DFT results

Q: What does HSE06@PBE give for the (110) surface of LiInO2 in I41/amd (7.7 Å film)?
A: The theoretical Eg is 2.8 eV.
When LiInO2 (I41/amd) is measured, the optical gap is 4.0 eV (from a Tauc plot, at an unstated temperature, by diffuse reflectance, on a powder).

Task: estimate the r2SCAN result for WCrO6 in P4cc (remark: doubtful: the gap is so narrow that the bands may be crossed or inverted).
Answer: theoretical Eg 0.1 eV

Q: What does LDA give for a (100)-oriented surface of ZrNa₄CO₆ in C2, no. 5 (14.0 Å thick layer)?
A: The theoretical Eg is 2.8 eV.

Q: What does PBE give for a (112̄0)-oriented surface of YScAlN₃ (yttrium scandium aluminum nitride) in P3m1, no. 156 (9.5 Å thick layer)?
A: The theoretical Eg is 0.9 eV.

Task: estimate the PBE result for Mg3STe2 in Immm.
Answer: theoretical Eg 0.4 eV

Task: estimate the HSE06 result for a sheet of GeSb2S2Te2 in R3m (1 layer).
Answer: theoretical Eg 0.9 eV

Task: estimate the HSE06 result for the (11-20) surface of Pb2SSe in R-3m (8.6 Å film).
Answer: theoretical Eg 1.9 eV
In experiments on bulk PbS0.5Se0.5 (alloy, Fm-3m), the band gap is 0.33 eV (300 K).

Q: What does PBEsol give for a (112̄0)-oriented surface of Cu₂ScN₂Cl in P6̄m2, no. 187 (9.5 Å thick layer)?
A: The theoretical Eg is 0.0 eV.

Task: estimate the PBEsol result for a (101)-oriented surface of gamma-titanium aluminide in P4/mmm, no. 123 (13.9 Å thick layer).
Answer: theoretical Eg 0.0 eV
Experimentally, bulk TiAl (phase not stated) has a band gap of 0 eV (metallic, no gap).

Q: What does r2SCAN give for a (100)-oriented surface of PbK₂PCl in Cmmm, no. 65 (6.5 Å thick layer)?
A: The theoretical Eg is 0.0 eV.

Task: estimate the r2SCAN result for zinc-blende hafnium monocarbide.
Answer: theoretical Eg 0.5 eV

Q: What does r²SCAN+D3(BJ) give for SnGeSi in C2/m?
A: The theoretical Eg is 0.3 eV.